DFT results

Compound  Symmetry  System  Functional  Remark  Result  observed
AlScLa2O6  P4/mmm  -  PW91  doubtful  reciprocal of the direction-averaged inverse hole effective mass 1.197 m_e  -
BSb  P3m1  -  rev-vdW-DF2  -  volumetric mass density 6.025 g/cm³; average distance from each atom to its closest neighbor 2.262 Å; lattice parameter a 3.681 Å; unit-cell edge length c 6.226 Å; mean distance between the antimony site and the 3 closest atoms 2.262 Å  -
BAs  P63/mmc  -  LDA  -  V/N 17.6 Å³/atom  BAs (F-43m): volume 13.63 Å³/atom (diffraction)
ordered Hf0.6Ti0.4N  R-3m  -2.25% isotropic strain within the (0001) plane  GGA-PBEsol  -  (0001) out-of-plane strain 1.870 %  -
trigonal GeSb4Te7  -  -  LDA  -  V/N 30.0 Å³/atom  -
AlBiYN3  Imm2  under 4 GPa pressure  GGA-PBEsol  -  calculated direct gap E_g,dir 1.162 eV  -
Fe2Co3Pt3  P4mm  -0.5% uniaxial strain along [100]  GGA-PBEsol  -  V/N 12.5 Å³/atom  -
HfTiCl8  P2  +3% uniaxial strain along [001]  PBE+D3(BJ)  -  lattice parameter a 6.080 Å; unit-cell parameter b 7.288 Å; unit-cell edge length c 6.420 Å; volumetric mass density 3.164 g/cm³; average distance from each atom to its closest neighbor 2.322 Å; smallest first-neighbour distance of chlorine 2.182 Å  -
Mo2HfTiO8  Immm  -  GGA-PBEsol  -  magnetic moment per atom 0.33 μ_B/atom  -
Ni2CoFe  Pmm2  +1.6% isotropic strain within the (010) plane  WC  -  mean density of states in a window of roughly ±0.4 eV centred on E_F 0.820 states/eV per atom; spin polarisation near the Fermi level -51.79 %; highest spin magnetic moment among all atomic sites 2.849 μB  -
CoAuSi2  Pmn21  -2.4% uniaxial strain along [100]  GGA-PBE  -  mean density of states in a window of roughly ±0.2 eV centred on E_F 0.367 states/eV per atom; strain energy E_s 2.693 meV atom⁻¹; σ_uniaxial (tensile > 0) -2.406 GPa  -
calcite-type NiCO3  -  -  SevenNet-0 (machine-learned potential)  -  V/N 9.3 Å³/atom  volume 8.98 Å³/atom (diffraction)
MoW2NbTe8  P3m1  under 4 GPa pressure  rev-vdW-DF2  -  V/N 23.7 Å³/atom  -
Ti2ZrHfO8  Pmmm  +2% isotropic strain within the (001) plane  GGA-PBE  -  calculated direct gap E_g,dir 1.843 eV  -
WHfO5  I4mm  under 4.5 GPa pressure  MACE-MPA-0 (machine-learned potential)  -  V/N 19.2 Å³/atom  -
WSeTe  -  sheet, +1% biaxial strain in its plane  GGA-PBE  without LO-TO splitting  ω_max(Γ) 270 cm-1  -
Ba3C  P63/mcm  -  AM05  -  V/N 41.8 Å³/atom  -
Mo3VC2  Pc  (001) plane strained biaxially by +2%, remaining dimensions unchanged  GGA-PBEsol  -  mean density of states in a window of roughly ±0.4 eV centred on E_F 0.606 states/eV per atom; half-trace of the in-plane stress tensor (compression negative) 12.59 GPa  -
monoclinic MnLi2O3  -  under 12 GPa pressure  LDA+U  -  calculated direct gap E_g,dir 3.002 eV  MnLi2O3 (C2/m) at ambient pressure: optical gap 2.03 eV (roughly, at an unstated temperature, from the optical absorption edge)
ferroelectric orthorhombic HfO2  -  -  r²SCAN  -  calculated direct gap E_g,dir 5.165 eV  HfO2 (monoclinic, P21/c): smallest direct gap 5.61 eV (powder, 300 K, diffuse reflectance)
Sn3SSe2  Cmmm  applied [100]–[001] shear of +1.2%  GGA-PBEsol  -  calculated band gap 0.00 eV  -
Al2O3  R-3  (0001) plane strained biaxially by -4.5%, remaining dimensions unchanged  GGA-PBE  -  electron effective mass m* 0.42 m_e  -
MoSeTe  P-6m2  +0.75% isotropic strain within the (0001) plane  rev-vdW-DF2  -  lattice parameter a 3.449 Å; unit-cell edge length c 27.11 Å; volumetric mass density 7.193 g/cm³; average distance from each atom to its closest neighbor 2.632 Å; smallest first-neighbour distance of tellurium 2.723 Å; largest Te–ligand distance in the first coordination shell 2.731 Å  -
ordered In0.5Ga1.5O3  R3  +1.5% isotropic strain within the (0001) plane  LDA  -  (0001) out-of-plane strain -1.263 %  -
PdRuMn6  P-6m2  +0.75% isotropic strain within the (0001) plane  GGA-PBEsol  -  lattice parameter a 5.154 Å; unit-cell edge length c 3.964 Å; volumetric mass density 9.781 g/cm³; average distance from each atom to its closest neighbor 2.414 Å; smallest first-neighbour distance of ruthenium 2.551 Å; largest Ru–ligand distance in the first coordination shell 2.580 Å  -
Fe2Co3Ni3  P-4m2  -2.4% biaxial strain in the (001) plane  GGA-PBEsol  -  (001) out-of-plane strain 2.897 %  -
Pb2ZrHfO6  P4/mmm  -  GGA-PBE  -  Hill-averaged shear modulus G_H 81.62 GPa; aggregate Young's modulus Y (VRH) 209.2 GPa; elastic modulus C11 263.1 GPa; elastic modulus C12 127.9 GPa; elastic modulus C13 87.54 GPa  -
Al2Ga6TeSe7  P3m1  -  r²SCAN+D3(BJ)  -  calculated band gap 0.84 eV  -
Zr2NbN3  Cmcm  -  GGA-PBE  -  mean density of states in a window of roughly ±0.4 eV centred on E_F 0.406 states/eV per atom  -
SnGe4Pb  P3m1  -  GGA-PBE  -  elastic modulus C33 84.48 GPa; elastic modulus C44 23.43 GPa; ν (Hill average) 0.257; polycrystalline longitudinal elastic wave velocity v_l 3.672 km/s; polycrystalline shear wave velocity 2.100 km/s; Debye temperature from elastic constants 224.1 K  -
Pt5CoFe6  P4/mmm  -  GGA-PBEsol  -  V/N 13.0 Å³/atom  -
Fe2Si  P63/mmc  under 3 GPa pressure  GGA-PBEsol  -  calculated band gap 0.00 eV  -